{"formula": "TiWN", "sg": "P31m", "case": "(0001) in-plane biaxial strain of -2.4%", "xc": "GGA-PBE", "density of states within about 0.2 eV of the Fermi level [states/eV per atom]": 0.404, "energy relative to the unstrained cell [meV/atom]": 21.59, "mean in-plane stress, positive in tension [GPa]": -11.96}
{"formula": "Al2AsN", "sg": "P-4m2", "xc": "LDA", "density of states within about 0.2 eV of the Fermi level [states/eV per atom]": 0.189, "mean Fermi velocity [10⁵ m/s]": 4.413}
{"formula": "Ni", "sg": "Fm-3m", "lab value": "ordered moment 0.6 μB (for Ni, reduced to saturation at 0 K)", "xc": "GGA-PBE", "density of states within about 0.2 eV of the Fermi level [states/eV per atom]": 1.706, "mean Fermi velocity [10⁵ m/s]": 2.815, "spin polarisation near the Fermi level [%]": -79.74, "largest spin moment on one atom [μB]": 0.661}
{"formula": "WTe2", "case": "atomically thin sheet", "xc": "GGA-PBEsol", "density of states within about 0.2 eV of the Fermi level [states/eV per atom]": 0.168}
{"formula": "Cu7Zn", "sg": "P2/m", "case": "-3% strain along [100], no Poisson relaxation", "xc": "GGA-PBEsol", "density of states within about 0.2 eV of the Fermi level [states/eV per atom]": 0.318, "uniaxial stress, positive in tension [GPa]": -8.536}
{"formula": "ZrVN2", "sg": "P-3m1", "xc": "GGA-PBEsol", "density of states within about 0.2 eV of the Fermi level [states/eV per atom]": 0.702, "mean Fermi velocity [10⁵ m/s]": 3.143, "spin polarisation near the Fermi level [%]": 4.98, "shear modulus (Hill average) [GPa]": 165.5, "Young's modulus (Hill average) [GPa]": 411.5, "elastic constant C11 [GPa]": 435.6}
{"formula": "ZrNbMo2N4", "sg": "P2/m", "case": "(001) in-plane biaxial strain of +0.75%", "xc": "r²SCAN", "density of states within about 0.2 eV of the Fermi level [states/eV per atom]": 0.321, "energy relative to the unstrained cell [meV/atom]": 2.311, "mean in-plane stress, positive in tension [GPa]": 4.397}
{"formula": "MoAg", "sg": "Cmmm", "xc": "GGA-PBE", "density of states within about 0.2 eV of the Fermi level [states/eV per atom]": 0.722, "mean Fermi velocity [10⁵ m/s]": 5.431}
{"formula": "Co2FeSi", "sg": "Fm-3m", "xc": "GGA-PBE", "remark": "doubtful", "density of states within about 0.2 eV of the Fermi level [states/eV per atom]": 0.770, "spin polarisation near the Fermi level [%]": -52.07}
{"formula": "VReS2Te2", "sg": "P-6m2", "xc": "PBE+D3(BJ)", "density of states within about 0.2 eV of the Fermi level [states/eV per atom]": 0.668, "spin polarisation near the Fermi level [%]": -22.63, "largest spin moment on one atom [μB]": 0.734}
{"formula": "LaLi", "sg": "Pm-3m", "case": "lattice fixed to that of LaMg", "xc": "GGA-PBE", "density of states within about 0.2 eV of the Fermi level [states/eV per atom]": 1.689, "mean Fermi velocity [10⁵ m/s]": 3.294}
{"formula": "ZrNi2", "sg": "Fd-3m", "xc": "LDA", "density of states within about 0.2 eV of the Fermi level [states/eV per atom]": 1.017}
{"formula": "CdRuP2", "sg": "R3m", "xc": "GGA-PBE", "remark": "doubtful: the average over energy may be far from the value at the Fermi level itself, and can even change the other way", "density of states within about 0.2 eV of the Fermi level [states/eV per atom]": 0.838}
{"formula": "Ag2CoAl", "sg": "P3m1", "case": "under 2.5 GPa", "xc": "BLYP", "density of states within about 0.2 eV of the Fermi level [states/eV per atom]": 0.619, "mean Fermi velocity [10⁵ m/s]": 4.062, "spin polarisation near the Fermi level [%]": -35.19, "largest spin moment on one atom [μB]": 1.011}
{"formula": "Ag2NiSn", "sg": "Pmm2", "case": "(001) biaxial strain, ε∥ = +4.5%, ε⊥ = 0", "xc": "GGA-PBEsol", "density of states within about 0.2 eV of the Fermi level [states/eV per atom]": 0.541, "energy relative to the unstrained cell [meV/atom]": 46.92, "mean in-plane stress, positive in tension [GPa]": 9.174}
{"formula": "AgCuN", "sg": "P-6m2", "xc": "revPBE+D3(BJ)+SOC", "density of states within about 0.2 eV of the Fermi level [states/eV per atom]": 0.404, "mean Fermi velocity [10⁵ m/s]": 5.192}
{"formula": "MnNbP2", "sg": "P-3m1", "xc": "vdW-DF-cx", "density of states within about 0.2 eV of the Fermi level [states/eV per atom]": 0.582, "mean Fermi velocity [10⁵ m/s]": 2.996, "spin polarisation near the Fermi level [%]": -10.16, "largest spin moment on one atom [μB]": 1.957}
{"formula": "IrCu7", "sg": "P4/mmm", "xc": "GGA-PBE", "density of states within about 0.2 eV of the Fermi level [states/eV per atom]": 0.442}
{"formula": "Si2CGe", "sg": "P-4m2", "case": "(001) in-plane biaxial strain of -1%", "xc": "LDA", "density of states within about 0.2 eV of the Fermi level [states/eV per atom]": 0.220, "energy relative to the unstrained cell [meV/atom]": 2.287, "mean in-plane stress, positive in tension [GPa]": -2.284}
{"formula": "FeNi2Ge", "sg": "P4/mmm", "case": "(001) in-plane biaxial strain of -1%", "xc": "r²SCAN", "remark": "not the ground state", "density of states within about 0.2 eV of the Fermi level [states/eV per atom]": 0.585, "mean Fermi velocity [10⁵ m/s]": 3.963, "spin polarisation near the Fermi level [%]": -4.26, "largest spin moment on one atom [μB]": 2.686}
{"formula": "AuGa3", "sg": "P63/mmc", "xc": "rVV10", "remark": "doubtful", "density of states within about 0.2 eV of the Fermi level [states/eV per atom]": 0.335}
{"formula": "VW", "sg": "R-3m", "xc": "GGA-PBE", "density of states within about 0.2 eV of the Fermi level [states/eV per atom]": 1.113, "mean Fermi velocity [10⁵ m/s]": 4.473, "energy relative to the Cmmm structure [meV/atom]": 365.6}
{"formula": "VHfCN", "sg": "R3m", "xc": "GGA-PBEsol", "density of states within about 0.2 eV of the Fermi level [states/eV per atom]": 0.439, "mean Fermi velocity [10⁵ m/s]": 4.104}
{"formula": "Sr2RuTiO6", "sg": "I4/m", "xc": "r²SCAN", "density of states within about 0.2 eV of the Fermi level [states/eV per atom]": 0.203, "spin polarisation near the Fermi level [%]": -100, "largest spin moment on one atom [μB]": 1.116}
{"formula": "RuNbO4", "sg": "Cmmm", "case": "under +2.25% shear between [001] and [010]", "xc": "GGA-PBE", "density of states within about 0.2 eV of the Fermi level [states/eV per atom]": 0.561, "spin polarisation near the Fermi level [%]": -45.47, "largest spin moment on one atom [μB]": 0.816, "energy relative to the unstrained cell [meV/atom]": 1.120, "shear stress [GPa]": 1.390}
{"formula": "VZr2N3", "sg": "P-3m1", "xc": "GGA-PBEsol", "remark": "doubtful", "density of states within about 0.2 eV of the Fermi level [states/eV per atom]": 0.500}
{"formula": "IrNi3Cu2Al4", "sg": "P3m1", "xc": "r²SCAN", "density of states within about 0.2 eV of the Fermi level [states/eV per atom]": 0.492}
{"formula": "YTe3", "sg": "Cmcm", "case": "under +4.5% shear between [010] and [001]", "xc": "LDA", "density of states within about 0.2 eV of the Fermi level [states/eV per atom]": 0.246}
{"formula": "Ge2SbGaTe5", "sg": "P3m1", "case": "(0001) in-plane biaxial strain of -1.5%", "xc": "rev-vdW-DF2", "density of states within about 0.2 eV of the Fermi level [states/eV per atom]": 0.339}
{"formula": "NbWCrN3", "sg": "P3m1", "xc": "WC", "remark": "not the ground state; doubtful", "density of states within about 0.2 eV of the Fermi level [states/eV per atom]": 0.614}
{"formula": "L12 TiPt3", "sg": "Pm-3m", "xc": "GGA-PBEsol", "density of states within about 0.2 eV of the Fermi level [states/eV per atom]": 0.424, "mean Fermi velocity [10⁵ m/s]": 2.594, "shear modulus (Hill average) [GPa]": 125.1, "Young's modulus (Hill average) [GPa]": 324.8, "elastic constant C11 [GPa]": 387.8, "elastic constant C12 [GPa]": 208.0}
{"formula": "TiSSe", "sg": "P3m1", "xc": "PBE+D3(BJ)", "density of states within about 0.2 eV of the Fermi level [states/eV per atom]": 0.253, "mean Fermi velocity [10⁵ m/s]": 3.678, "shear modulus (Hill average) [GPa]": 31.05, "Young's modulus (Hill average) [GPa]": 74.85, "elastic constant C11 [GPa]": 125.4, "elastic constant C12 [GPa]": 26.45}